Calculated properties

Task: estimate the DFT-r2SCAN result for orthorhombic CoSi (space group Pnma) (+0.5% uniaxial strain along [010]).
Answer: mean atomic volume 11.4 Å^3/atom

Task: estimate the DFT (LDA) result for monoclinic Na₂Al₂SSe₃ (space group C2).
Answer: mean atomic volume 23.9 Å^3/atom

Q: What does rVV10 give for monoclinic GeBiTe₂Se (space group C2) (+0.5% biaxial strain in the (001) plane)?
A: The mean atomic volume is 33.2 Å^3/atom.

Task: estimate the DFT-PBEsol result for monoclinic MgCdHg₂Te₄ (space group Cm).
Answer: mean atomic volume 34.1 Å^3/atom

Q: What does WC give for Ba2YTaO6 (space group C2/m)?
A: The mean atomic volume is 14.9 Å^3/atom.

Q: What does SG4 give for tetragonal ScZr₂HgN (space group P4/mmm)?
A: The mean atomic volume is 17.4 Å^3/atom.

Q: What does DFT-PBEsol give for SrPb4S5 (space group Immm)?
A: The mean atomic volume is 25.9 Å^3/atom.

Measurements on Ta2Ni (I4/mcm) find a volume of 15.55 Å³/atom (diffraction).
Task: estimate the PET-OMAD-S (machine-learned potential) result for CuAl2-type Ta2Ni (space group I4/mcm).
Answer: mean atomic volume 15.2 Å^3/atom

Q: What does DFT-r2SCAN give for SrPdO3 (space group P6322)?
A: The mean atomic volume is 15.2 Å^3/atom.

Task: estimate the DFT-PBEsol result for trigonal CsRbZn₂P₂ (space group P3̄m1).
Answer: mean atomic volume 26.5 Å^3/atom

Task: estimate the DFT (LDA) result for cubic Ti₂MoAu (space group Fm3̄m).
Answer: mean atomic volume 15.3 Å^3/atom

Q: What does WC give for orthorhombic Rb₂PdF₃Cl (space group Amm2)?
A: The mean atomic volume is 22.5 Å^3/atom.

Q: What does DFT-r2SCAN give for monoclinic Sr₄Sn₂TeSe₅ (space group C2/m)?
A: The mean atomic volume is 31.2 Å^3/atom.

Experiment gives TaB2 (P6/mmm) a volume of 8.93 Å³/atom (diffraction).
Q: What does DFT-PBEsol give for AlB2-type TaB₂ (space group P6/mmm)?
A: The mean atomic volume is 9.0 Å^3/atom.

Task: estimate the DFT-PBEsol result for Zr4CuPd3Al4 (space group P2/m).
Answer: mean atomic volume 16.5 Å^3/atom

Q: What does DFT-r2SCAN give for tetragonal Ti₃TaCN₃ (space group P4/mmm)?
A: The mean atomic volume is 9.9 Å^3/atom.